Computed values

## InGa3N3As (P3m1)
PBEsol results
atomic volume: 14.9 A^3/atom

## layered hexagonal ScN
PBE results
atomic volume: 13.5 A^3/atom
experiment: ScN (Fm-3m): volume = 11.39 Å³/atom (diffraction)

## manganese aluminum oxide (Mn2AlO4) (Imma), ε_biax = +1.5% in the (001) plane
CHGNet 0.3.0 (machine-learned potential) results
atomic volume: 11.1 A^3/atom

## barium aluminum niobium oxide (Ba2AlNbO6) (P4/mmm)
r2SCAN results
atomic volume: 12.9 A^3/atom

## hafnium niobium carbide (Hf5NbC6) (C2/m), ε_biax = +1.2% in the (001) plane
PET-OMAD-S (machine-learned potential) results
atomic volume: 12.2 A^3/atom

## SnSiO4 (P-3m1)
rigid-ion Morse (force field) results
atomic volume: 22.3 A^3/atom

## SrLa (Cmmm)
LDA results
atomic volume: 39.1 A^3/atom

## hafnium nitride (HfN) (P63/mmc), under uniaxial strain of +1.6% in the [0001] direction
PET-MAD-S 1.6 (machine-learned potential) results
atomic volume: 11.6 A^3/atom
experiment: unstrained HfN (Fm-3m): volume = 11.53 Å³/atom (diffraction)